Mo5Ge3 (I4/mcm, #140) (at p = 4 GPa) was studied in r2SCAN, where its average volume per atom equals 14.8 Å^3/atom.
Within LDA, MgGeO3 (P4mm, #99) is found to have an average volume per atom of 11.1 Å^3/atom. When MgGeO3 (C2/c) is measured, the volume is 10.88 Å³/atom (293 K, diffraction).
LaAgZn2 (Fm-3m, #225) was studied in r2SCAN, where its average volume per atom equals 20.7 Å^3/atom.
Ca2Mg2SiGe (Pmn21) was studied in PBEsol, where its average volume per atom equals 22.5 Å^3/atom.